Simulation summary

According to GGA-PBEsol, rhombohedral Li6UO6 (space group #166) ([1-100] axis strained uniaxially by +1%) has a volume of 11 Å³/atom. When unstrained Li6UO6 (R-3m) is measured, the volume is 11.35 Å³/atom (diffraction).
At the MACE-MPA-0 (machine-learned potential) level, Pb2CdSnSe2S2 (space group Pm) shows a volume of 26 Å³/atom.